Computed values

Calculations on Ag2CuSn (P21/m) (+2% biaxial strain in the (001) plane) with DFT (PBEsol) (remark: doubtful) yield a total energy per atom referenced to zero strain of 2.444 meV/atom.
With MACE-MPA-0 (machine-learned potential), we obtain for BaSrZr2O6 (Cmmm) a cell volume per atom of 15 Å3/atom.
With EAM (force field), we obtain for hexagonal PtAu (P-6m2, no. 187) (uniaxial ε_[0001] = +1%, ε⊥ = 0) a total energy per atom referenced to zero strain of 1.411 meV/atom and a tension-positive uniaxial stress of 2.773 GPa.
With HSE06@PBE, we obtain for α-lithium metaaluminate (R-3m, no. 166) a calculated direct gap Eg,dir of 8.042 eV.
With DFT (PBEsol), we obtain for HgZnSTe (P3m1) (remark: without LO-TO splitting) a maximum zone-center phonon frequency (no LO-TO splitting) of 290 cm-1.
With TASK, we obtain for hexagonal Ca2H3NO6 (P-62m, no. 189) a mh* (harmonic average over directions) of 4.308 m0.
Calculations on cubic Zr4Ru2N (Fd-3m, no. 227) (external pressure of 4 GPa) with LAK yield a cell volume per atom of 17 Å3/atom.
With DFT (PBE), we obtain for trigonal HfWVC3 (P-3m1, no. 164) a DOS within ~0.4 eV of EF of 0.439 states/eV per atom.
Calculations on orthorhombic Sr2Zr2Sb3Cl3 (Amm2, no. 38) with PET-OMat-S (machine-learned potential) yield a cell volume per atom of 31 Å3/atom.
With DFT (PBE), we obtain for tetragonal Sr2MnVO6 (P4/mmm, no. 123) a DOS within ~0.2 eV of EF of 0.212 states/eV per atom, a spin polarization P close to the Fermi level of -26.69 % and a largest on-site spin moment of 2.559 μB.
With LAK, we obtain for FeCoPdCu (Pmmm) (-3% biaxial strain in the (001) plane) a net magnetization of 1.3 Bohr magnetons per atom.
Calculations on orthorhombic W3MoO12 (Pmm2, no. 25) ((001) biaxial strain, ε = -4.5%) with DFT (PBE) yield a calculated direct gap Eg,dir of 0.236 eV.
Calculations on a freestanding sheet of cuprous iodide with PBEsol+D3(BJ) yield a CBM depth below vacuum of 2.5 eV.
Calculations on orthorhombic InB2N3 (Amm2, no. 38) with rev-vdW-DF2 (remark: doubtful: the gap is so narrow that the bands may be inverted) yield a mh* (harmonic average over directions) of 0.582 m0.
With GLLB-SC, we obtain for orthorhombic B3P2N (Cmc21, no. 36) a calculated direct gap Eg,dir of 1.366 eV.
Calculations on cubic Ni4TiPbO8 (F-43m, no. 216) (constrained to the Ni4TiGeO8 lattice) with r2SCAN meta-GGA yield a largest on-site spin moment of 1.596 μB.
Calculations on tetragonal SrCoCO2 (P4/mmm, no. 123) with PET-OMat-S (machine-learned potential) yield a softest optical mode frequency at q = 0 (negative if unstable) of -199.8 cm-1.
With r2SCAN meta-GGA, we obtain for tetragonal lead dichloride (P42/mnm, no. 136) a mh* (harmonic average over directions) of 1.281 m0.
Calculations on a sheet of NiClI (+1% biaxial strain in its plane) with LDA+U yield a largest on-site spin moment of 1.488 μB.
With DFT (PBEsol), we obtain for rhombohedral Zr2NO (R-3m, no. 166) (external pressure of 7.5 GPa) a (V − V0)/V0 of -3.006 %.
With rev-vdW-DF2, we obtain for PtBrCl (Cc) (+1.5% biaxial strain in the (010) plane) an electron effective mass of 0.60 m0.
With DFT (PBEsol), we obtain for La2MnAlO6 (P4/mmm) (at 8 GPa) a (V − V0)/V0 of -3.629 %.
Calculations on YAlN2 (P3m1) with SevenNet-0 (machine-learned potential) yield a cell volume per atom of 15 Å3/atom.
Calculations on low quartz (silicon(IV) oxide) with BKS (force field) yield a cell volume per atom of 13 Å3/atom. As measured, it has a volume of 12.58 Å³/atom (diffraction).